{"compound": "SmRuGe", "space_group": "P4/nmm", "method": "PBEsol+DMFT", "remark": "4f levels left out", "theoretical band gap [eV]": 0.00}
{"compound": "AgC2Rb", "space_group": "P4/mmm, tetragonal", "method": "DFT-HSE06", "theoretical band gap [eV]": 3.57}
{"compound": "ordered Hf0.2Ti0.8C", "space_group": "C2/m, monoclinic", "method": "DFT-PBEsol", "theoretical band gap [eV]": 0.00}
{"compound": "Ga3Ge2La3Pd", "space_group": "P-62m, hexagonal", "system": "(10-10) slab, t_film = 18.8 Å", "method": "DFT-PBEsol", "theoretical band gap [eV]": 0.00}
{"compound": "In4La3Mg2", "space_group": "C2/m, monoclinic", "system": "(010) slab, t_film = 7.4 Å", "method": "DFT-HSE06", "theoretical band gap [eV]": 0.00}
{"compound": "AuNi", "space_group": "P4/nmm, tetragonal", "system": "(001) slab, t_film = 13.9 Å", "method": "DFT-HSE06", "theoretical band gap [eV]": 0.00}
{"compound": "Cd4HgTe5", "space_group": "Cm", "method": "DFT-r2SCAN", "theoretical band gap [eV]": 0.79, "expt.": "Cd4HgTe5 (alloy, F-43m): band gap = 1.05 eV (300 K, optical transmission)"}
{"compound": "Al6Ni3Pt", "space_group": "P3m1, trigonal", "system": "(11-20) slab, t_film = 4.1 Å", "method": "DFT-HSE06", "theoretical band gap [eV]": 0.00}
{"compound": "HfScSn", "space_group": "P4/nmm, tetragonal", "system": "(100) slab, t_film = 12.5 Å", "method": "HISS", "theoretical band gap [eV]": 0.00}
{"compound": "Ag3As2Cs2Rb", "space_group": "R-3m, rhombohedral", "method": "OFR2", "theoretical band gap [eV]": 1.53}
{"compound": "AlCu2FeO4", "space_group": "P-3m1, trigonal", "system": "(11-20) slab, t_film = 7.0 Å", "method": "DFT-r2SCAN", "theoretical band gap [eV]": 0.36}
{"compound": "Mo2RhV3", "space_group": "P4/mmm, tetragonal", "system": "(101) slab, t_film = 5.7 Å", "method": "DFT (LDA)", "theoretical band gap [eV]": 0.00}
{"compound": "NbS2Se2Ti", "space_group": "C2/m, monoclinic", "method": "HSEsol", "theoretical band gap [eV]": 0.00}
{"compound": "F2H3K5", "space_group": "C2/m, monoclinic", "system": "(010) slab, t_film = 5.8 Å", "method": "MS1", "theoretical band gap [eV]": 3.04}
{"compound": "Nb2Se", "system": "(100)-oriented slab, ca. 14 Å thick, outermost niobium exchanged for vanadium", "method": "DFT-PBEsol", "theoretical band gap [eV]": 0.00}
{"compound": "S6Y5", "space_group": "C2/m, monoclinic", "system": "(010) slab, t_film = 11.5 Å", "method": "DFT-r2SCAN", "theoretical band gap [eV]": 0.00}
{"compound": "Rb2TcCl2I4", "space_group": "C2/m", "system": "(110) surface, 18.3 Å film", "method": "r2SCAN+SOC", "theoretical band gap [eV]": 0.00}
{"compound": "Al5Ni2RhRu2", "space_group": "P4mm, tetragonal", "system": "(110) slab, t_film = 8.4 Å", "method": "DFT-HSE06", "theoretical band gap [eV]": 0.00}
{"compound": "GaGeInTe3", "space_group": "P3m1, trigonal", "system": "(11-20) slab, t_film = 6.3 Å", "method": "DFT-HSE06", "theoretical band gap [eV]": 0.26}
{"compound": "Ir3Rh", "space_group": "Pm-3m, cubic", "method": "r2SCAN+SOC", "theoretical band gap [eV]": 0.00}
{"compound": "AgCuHgSiS4", "space_group": "I-4", "system": "(100) surface, 5.5 Å film", "method": "HSEsol", "theoretical band gap [eV]": 2.04}
{"compound": "CaIrNiP2", "space_group": "I-4m2, tetragonal", "system": "(100) slab, t_film = 3.9 Å", "method": "DFT-HSE06", "theoretical band gap [eV]": 0.00}
{"compound": "BaSr2CrF8", "space_group": "P-1", "system": "(110) surface, 3.5 Å film", "method": "DFT-r2SCAN", "theoretical band gap [eV]": 2.98}
{"compound": "ordered Sn2CdTe1.5S1.5", "space_group": "Amm2, orthorhombic", "method": "DFT-HSE06", "theoretical band gap [eV]": 0.00}